Simulation summary

According to HSE06@PBE, ordered Mg₀.₅Zn₀.₅GeO₃ (Cm) has a calculated minimum direct energy gap of 2.406 eV.
As measured, unstrained Ba2Zr6BCl17 (I4/m) has a volume of 25.01 Å³/atom (diffraction). According to PBEsol, Ba₂Zr₆BCl₁₇ (I4/m) (-1.2% biaxial strain in the (110) plane) has a volume of 24.4 Å^3/atom.
At the PET-OMat-S (machine-learned potential) level, In3GaP4 (P-43m) (on the lattice of In3GaAs4) shows a G_Hill of 30.51 GPa, a VRH Young's modulus of 69.67 GPa, a second-order elastic constant C11 of 62.52 GPa, a second-order elastic constant C12 of 17.37 GPa, a second-order elastic constant C44 of 37.32 GPa and an isotropic Poisson ratio (VRH) of 0.142.
At the LDA level, a freestanding sheet of WSSe (-1.6% biaxial strain in its plane) shows a calculated minimum direct energy gap of 1.885 eV.
According to r2SCAN+D3(BJ), ordered NbS₁.₂₅Se₀.₇₅ (P3m1) (+1% biaxial strain in the (0001) plane) has an E_strained − E_unstrained of 2.770 meV per atom and a mean biaxial stress (tension positive) of 2.225 GPa.
According to HSE06@PBE, Mg3CdO4 (Pm-3m) (+2% biaxial strain in the (001) plane) has a calculated electronic band gap of 2.42 eV.
At the PBEsol level, ZrHfSiN (R3m) shows a volume of 15.0 Å^3/atom.
At the PBE level, Zr4Co4Sb3P (P-43m) shows a lowest q = 0 optical phonon frequency ν_opt (minus sign if imaginary) of 96.08 cm-1 and a birefringence n_∥ − n_⊥ relative to the optic axis of 0.000.
At the PBE level, NaNbO3 (R3m) (+0.75% biaxial strain in the (0001) plane) shows an E_strained − E_unstrained of 1.089 meV per atom and a mean biaxial stress (tension positive) of 1.870 GPa.
According to LDA, TaNb₂WRu₂ (P4mm) (+1.5% biaxial strain in the (110) plane) has a volume of 15.7 Å^3/atom.
At the PBEsol level, WSi (P-6m2) shows a crystallographic density D_x of 11.98 g cm⁻³, a mean distance to the closest neighbouring atom of 2.509 angstrom, an a-axis length of 3.111 angstrom, a lattice constant c of 3.503 angstrom and a ⟨d⟩ from the Si site to its 6 NNs of 2.509 angstrom.
According to PBE+D3+SOC, CdBr2 (P63mc) has a volume of 29.1 Å^3/atom.
According to PBE+D3(BJ), BiSb3Se3Te3 (R3m) has an a-axis length of 4.180 angstrom, a lattice constant c of 57.89 angstrom, a crystallographic density D_x of 6.789 g cm⁻³ and a mean distance to the closest neighbouring atom of 2.950 angstrom.
At the PET-OMat-S (machine-learned potential) level, La₂Cu₂ZnSn (Pc) shows a ΔE_f of -0.39 eV atom⁻¹.
According to PBE, NbWAl₁₀ (P312) (+1.5% biaxial strain in the (0001) plane) (remark: doubtful) has a near-Fermi-level density of states (DOS, window half-width ≈ 0.4 eV) of 0.318 states/eV per atom.
At the r2SCAN level, MgZnGeSb₂ (P-6m2) shows a crystallographic density D_x of 5.100 g cm⁻³, a mean distance to the closest neighbouring atom of 2.659 angstrom, an a-axis length of 4.250 angstrom, a lattice constant c of 16.89 angstrom and a ⟨d⟩ from the Mg site to its 9 NNs of 3.222 angstrom.
At the PBE+U level, Eu3Ni4Al4 (I-43m) shows an a-axis length of 7.535 angstrom.
According to HSE06@PBE, ordered Hf₀.₂₅Zr₀.₇₅O₂ (Amm2) has a calculated electronic band gap of 6.16 eV.
At the PET-MAD-S 1.6+D3(BJ) (machine-learned potential) level, ordered GaSe₀.₈₇₅S₀.₁₂₅ (P3m1) shows a K_0 of 35 GPa.
When CrTe (NiAs type, P63/mmc) is measured, the ordered moment is 2.45 μB (for Cr). At the PBEsol level, NiAs-type CrTe (spins ferromagnetic) shows a near-Fermi-level density of states (DOS, window half-width ≈ 0.4 eV) of 0.654 states/eV per atom, a near-E_F spin polarization of 36.68 % and a maximum spin magnetic moment on a single atom of 3.376 μB.
At the PBEsol level, In₅GaNAs₅ (Cm) (-1.5% uniaxial strain along [001]) shows a longest center-to-vertex distance in the N coordination polyhedron of 1.978 angstrom and an average lateral strain of 0.507 %.
In experiments on Te (P3221), the bulk modulus is 23 GPa (measurement temperature between 1 and 300 K). At the PBE+D3(BJ) level, trigonal Te (P3221) shows a K_0 of 38 GPa.
According to PBE+D2, Ti₄C₃N (Pm-3m) (+3% uniaxial strain along [001], other dimensions held) has a near-Fermi-level density of states (DOS, window half-width ≈ 0.2 eV) of 0.231 states/eV per atom, an E_strained − E_unstrained of 13.27 meV per atom and an axial stress under uniaxial loading (tensile positive) of 13.78 GPa.
According to revTPSS, TaWC₂ (Pmm2) has a ΔE_f of -0.27 eV atom⁻¹.